Computed values

[r2SCAN+rVV10] ZrTiTe₃ in P2₁/m, no. 11: volume = 26.7 Å³ per atom
[r²SCAN] Sr₂MgWO₆ in C2/m, no. 12: formation energy = -3.03 eV per atom
[r²SCAN] TiS in P6₃/mmc, no. 194, hydrogen at an interstitial site: binding energy of one added H atom = -0.68 eV, volume that one added H atom takes up = 3.4 Å³, change of the cell's net moment with one H atom added = 1.65 μB
[HSE06] Ag2ZnSiTe4 in I-4: calculated least direct gap = 1.56 eV, calculated band gap with spin-orbit coupling = 1.34 eV, density = 5.65 g/cm³, energy above competing phases = -17 meV/atom
[r2SCAN+rVV10] Ag(AsF6)F in Pnma: volume = 14.1 Å³ per atom; vs lab value: volume = 14.52 Å³/atom (diffraction)
[the study of adsorption in HSE06+D4 (starting from r2SCAN's structures)] Zr₂Ti₂C₃ (001) surface in C2/m, no. 12: adsorption energy of H by HSE06+D4 = -1.60 eV, adsorption energy of N by HSE06+D4 = -2.72 eV, adsorption energy of H less that of N by HSE06+D4 = 1.12 eV
[r²SCAN] Ru₁₆AlSi₁₅ in Fm-3m, no. 225: volume = 12.4 Å³ per atom
[r²SCAN] Ta₄C₂N in R-3m, no. 166, dilute Yb solute: heat of solution of Yb = -1.95 eV, heat of solution of Yb at saturation = -0.52 eV, change of volume by one atom of Yb = 3.2 Å³
[r2SCAN+D4] Cd2TeBr3 in P21/c: density = 5.16 g/cm³, energy above competing phases = 53 meV/atom
[r²SCAN] La₃Rh₂B₂N₃ in I4/mmm, no. 139: bulk modulus = 163 GPa
[r²SCAN] YTi₂Fe₉ in R-3m, no. 166: bulk modulus = 141 GPa
[r²SCAN] Th₃Rh₇Be₂ in R-3m, no. 166: density = 11.98 g/cm³, energy above competing phases = 89 meV/atom, cohesive energy = 6.06 eV/atom, states at Fermi level = 0.71 per eV per atom
[r²SCAN] CuMg₄O₅ in I4/mmm, no. 139: elongation of the equilibrium shape = 1.11, flatness of the equilibrium shape = 1, share of the equilibrium shape on its main form of face = 69 %, mean surface energy of the equilibrium shape = 0.97 J/m², formation energy of a 5 nm particle = -2.411 eV per atom, sphericity of the equilibrium shape = 0.81
[r²SCAN] Ba₂Cu₂Cd₂S₅ in C2/m, no. 12: volume = 22.5 Å³ per atom
[r²SCAN] BaSm₂FeS₅ (101) surface in I4/mcm, no. 140: surface energy = 0.69 J/m²
[r²SCAN] Ta₂₄W₇Ga in Fm-3m, no. 225: bulk modulus = 221 GPa
[r²SCAN] Cu₂ZnGeSe₂S₂ in Pmn2₁, no. 31: magnetic moment = 0.00 μB per atom
[r²SCAN] Lu₂V₂O₇ in C2/m, no. 12 (remark: the magnetic order is undecided): magnetic moment = 0.18 μB per atom; vs lab value: Lu2V2O7 (Fd-3m): net moment = 0.176 μB/atom (at 5 K, by magnetisation measurements, on a polycrystal)
[HSE06] La₁₅ScMo₈O₄₈ in Cm, no. 8: calculated band gap with spin-orbit coupling = 4.99 eV, density = 5.29 g/cm³, energy above competing phases = 76 meV/atom
[NEVPT2] farringtonite Mg3(PO4)2 in P21/c: energy of Ni²⁺'s ³T2 band = 0.868 eV, energy of Ni²⁺'s ³T1(F) band = 1.51 eV, energy of Ni²⁺'s ³T1(P) band = 3.17 eV
[r²SCAN] SmMoO₄Cl (001) surface in C2/m, no. 12 (remark: on (001), next to Mo and O): barrier to splitting adsorbed H2 in r2SCAN = 1.97 eV, barrier to splitting gaseous H2 in r2SCAN = 1.828 eV, energy of H2's fragments side by side in r2SCAN = 0.75 eV, transition-state energy for splitting H2 in r2SCAN = 1.83 eV
[r²SCAN] monoclinic Gd₂MoO₆: density = 7.06 g/cm³, energy above competing phases = -51 meV/atom, cohesive energy = 6.56 eV/atom
[r2SCAN+rVV10] Ti₆AlSn in P-6m2, no. 187: elongation of the equilibrium shape = 1.04, flatness of the equilibrium shape = 1, mean surface energy of the equilibrium shape = 2.149 J/m², formation energy of a 5 nm particle = -0.023 eV per atom, sphericity of the equilibrium shape = 0.96
[r²SCAN] Hf₃AlC in Cmcm, no. 63: shear modulus = 109 GPa, Young's modulus = 264 GPa
[HSE06] Zn₅SeS₄ in I-4m2, no. 119: formation energy = -0.95 eV per atom
[RPBE] Ti₈ON₄ (0001) surface in R-3m, no. 166, slab: large: adsorption energy of H by RPBE = -1.20 eV
[r2SCAN+rVV10] RbAuBi₂ in Cmcm, no. 63: formation energy = -0.18 eV per atom
[r²SCAN] NiAgIn₄ in P4/mmm, no. 123: magnetic moment = 0.00 μB per atom
[r2SCAN+rVV10] K2Pt2Sn in C2/c, (11-1) surface: work function = 2.56 eV
[HSE06] Ba2YBiO6 in C2/m: calculated band gap = 3.71 eV
[vdW-DF-cx] Hf₈SnTe₇Se₃₂ in C2/m, no. 12: formation energy = -0.67 eV per atom
[r²SCAN] Rb₃As (10-10) surface in P6₃/mmc, no. 194: adsorption energy of N by r2SCAN = 1.27 eV